First-principles data

According to r2SCAN meta-GGA, sillimanite (Al₂SiO₅) has an atomic volume of 10.4 A^3/atom. Measurements on Al2SiO5 (Pnma) find a volume of 10.35 Å³/atom (diffraction).
According to rev-vdW-DF2, Cs₄Ba₃BiC₄O₁₂SeF₃ (Pmm2) has an atomic volume of 20.0 A^3/atom.
At the HSE06 hybrid DFT level, BeNb2SiO8 (I-4m2) shows an atomic volume of 9.7 A^3/atom.
At the r2SCAN meta-GGA level, KHgSbTe3 (P21/c) shows an atomic volume of 36.0 A^3/atom.
At the r2SCAN meta-GGA level, BiPbRh₃S₂ (R-3m) shows an atomic volume of 19.1 A^3/atom.
At the r2SCAN+rVV10 level, InAsSe3 (P3m1) shows an atomic volume of 24.4 A^3/atom.
At the HSE06 hybrid DFT level, InZnLiP₂ (P-4m2) shows an atomic volume of 19.7 A^3/atom.
According to r2SCANh, Ti₃Zn₂O₈ (R32) has an atomic volume of 11.1 A^3/atom.
According to r2SCAN meta-GGA, PtCaO₃ (Cmcm) has an atomic volume of 11.4 A^3/atom. In the lab, it shows a volume of 11.40 Å³/atom (diffraction).
According to r2SCAN meta-GGA, Zr₆MgS₈ (Fm-3m) has an atomic volume of 18.8 A^3/atom.
According to DFT (PBEsol), LaSi2 (P6/mmm) has an atomic volume of 20.9 A^3/atom.
At the r2SCAN meta-GGA level, Ni₈CaF₂₄ (Pm-3) shows an atomic volume of 11.7 A^3/atom.
According to DFT (PBEsol), ZnOs₅Ti₆ (P4/mmm) has an atomic volume of 14.4 A^3/atom.
At the r2SCAN+U level, Be₄CuO₅ (P-4m2) shows an atomic volume of 7.6 A^3/atom.
At the HSE06 hybrid DFT level, CuSbTeSe (Pnma) shows an atomic volume of 26.9 A^3/atom.
According to r2SCAN meta-GGA, YGdO₂Se (P3m1) has an atomic volume of 17.7 A^3/atom.
According to r2SCAN meta-GGA, Cu16O7 (I-43m) has an atomic volume of 12.4 A^3/atom.
At the r2SCAN+rVV10 level, SnHfSe₄ (P2/c) shows an atomic volume of 26.2 A^3/atom.
At the r2SCAN+U level, Pt₃NiO₄ (Fmmm) shows an atomic volume of 12.3 A^3/atom.
According to r2SCAN meta-GGA, Ru₄Co₂V₂Ta₃TiCaSb₇ (R3m) has an atomic volume of 19.7 A^3/atom.
According to r2SCAN meta-GGA, TaPt2 (Cmcm) has an atomic volume of 16.1 A^3/atom. In experiments on it, the volume is 15.90 Å³/atom (diffraction).
At the r2SCAN+rVV10 level, In₃O₄ (Fd-3m) shows an atomic volume of 14.1 A^3/atom.
According to r2SCAN meta-GGA, LaAlGeO5 (Pbam) has an atomic volume of 11.5 A^3/atom.
At the DFT (PBEsol) level, Hf5Ir3B (P63/mcm) shows an atomic volume of 16.9 A^3/atom.
According to r2SCAN meta-GGA, perovskite ScYO₃ has an atomic volume of 12.2 A^3/atom.
According to r2SCAN meta-GGA, MgTi2TaN4 (P4/mmm) has an atomic volume of 9.8 A^3/atom.
At the r2SCAN+rVV10 level, CsFeAlH6 (P-3m1) shows an atomic volume of 16.9 A^3/atom.
According to r2SCAN meta-GGA, Pb3Ga4Al6GeO20 (C2/m) has an atomic volume of 12.3 A^3/atom.
At the r2SCAN+rVV10 level, defect chalcopyrite In₂ZnTe₄ shows an atomic volume of 33.4 A^3/atom.
According to r2SCAN+rVV10, Ta7W2ReSb2 (P-4m2) has an atomic volume of 17.4 A^3/atom.
At the r2SCAN+rVV10 level, Sr3Bi2O (Pbam) shows an atomic volume of 30.4 A^3/atom.
At the r2SCAN meta-GGA level, Sn₂Mn₃Li₃ (Cmmm) shows an atomic volume of 17.1 A^3/atom.